Calculated properties

Ba1 Pd2 Sr2 [Cmc2_1], (100) slab, film thickness 6.7 Å | vdW-DF3-opt2 | theoretical Eg: 0.00 eV
La5 Sn1 Te4 [I4/m], (100) slab, film thickness 10.2 Å | r²SCAN+SOC | theoretical Eg: 0.00 eV
Ge3 Ni2 Pd4 Si5 [Cm] | HSE | theoretical Eg: 0.00 eV
Au1 Br4 Cl2 Cu1 Rb2 [I4/mmm], (100) slab, film thickness 3.7 Å | HSE | theoretical Eg: 1.48 eV
Ir2 O6 Y1, film, in (11-20) orientation,, thickness: approx. 10 Å, indexing: ordered cell, substitution: N for outermost O | r²SCAN | theoretical Eg: 0.00 eV
B1 Ba1 Na1 O3 [C2/m] | GW (G0W0 from r²SCAN) | theoretical Eg: 6.23 eV
Ag2 F5 Zn1 [Cmcm], (010) slab, film thickness 10.8 Å | HSE | theoretical Eg: 0.00 eV
Be2 Se1 Te1 [I-42d], (110) slab, film thickness 7.6 Å | HSE03 | theoretical Eg: 2.75 eV
Au2 Mg4 Sn1 [R-3m] | GGA-PBEsol | theoretical Eg: 0.00 eV
Cd4 Mg1 S3 Te2 [I-4m2] | GGA-PBEsol | theoretical Eg: 0.85 eV
Al2 Ga2 N1 P3 [P3m1] | HSE | theoretical Eg: 0.89 eV
Hf2TaSi2, (100) film, about 14 Å thick (on the ordered crystal's own axes), with Zr for the outermost Hf | GGA-PBEsol | theoretical Eg: 0.00 eV
Al1 Pt6 Y2 [C2/m], (001) slab, film thickness 18.0 Å | HSE | theoretical Eg: 0.00 eV
InCrO2 [R-3m], (11-20) surface, 9.0 Å film | HSE | theoretical Eg: 0.31 eV
Ir2 Mg1 Sn2 [P-3m1], (0001) slab, film thickness 10.8 Å | HSE | theoretical Eg: 0.00 eV
Co8 Fe1 [I4/mmm], (100) slab, film thickness 3.7 Å | HSE | theoretical Eg: 0.00 eV
A-type Y2O3 [P-3m1], (10-11) surface, 11.1 Å film | HISS | theoretical Eg: 1.63 eV; vs observed: bulk Y2O3 (cubic, Ia-3): band gap = 5.6 eV
Rh1 Sr1 Zn1 [P4/nmm], (100) slab, film thickness 4.5 Å | HSE | theoretical Eg: 0.00 eV
Nb7Ir6 [R-3m] | v2-sregTM | theoretical Eg: 0.00 eV
Ca2 Ga1 Pd2 [C2/c], (010) slab, film thickness 11.3 Å | HSE | theoretical Eg: 0.00 eV
K2 Na1 Nb1 Se4 [I-42m], (100) slab, film thickness 12.0 Å | HSE | theoretical Eg: 2.47 eV
Al1 Cu1 Ga1 [P4/nmm], (100) slab, film thickness 16.3 Å | GGA-PBEsol | theoretical Eg: 0.00 eV
Hg1 S3 Zn2 [P2_1], (110) slab, film thickness 7.6 Å | HISS | theoretical Eg: 3.27 eV
Ti2Ta3Si4 [P21/c] | HSE12s | theoretical Eg: 0.00 eV
monoclinic nickel tungstate, (010) slab, film thickness 11.2 Å | HSE (remark: not the ground state) | theoretical Eg: 3.58 eV; vs observed: NiWO4 (P2/c): optical gap = 3.0 eV (from a Tauc plot that assumes an indirect gap, at room temperature, by optical absorption, on a platelet of compacted powder)
Hf2 Ni1 Si3 [Fmmm] | HSE | theoretical Eg: 0.00 eV
NbNiAs [Pnma], (001) surface, 10.8 Å film | GGA-PBEsol | theoretical Eg: 0.00 eV
Cu1 Pt2 Ru5 Zn2 [C2] | r²SCAN+SOC | theoretical Eg: 0.00 eV
SrSn2Ge2 [P-3m1] | HSE | theoretical Eg: 0.00 eV
Ag2 Cd1 S2 Se2 Si1 [Fmm2] | PBEsol+D3 | theoretical Eg: 0.38 eV
Al1 Zn7 [I4/mmm], (100) slab, film thickness 7.7 Å | r²SCAN | theoretical Eg: 0.00 eV
Cu1 Sc1 Se2 [P3m1] | LDA | theoretical Eg: 0.58 eV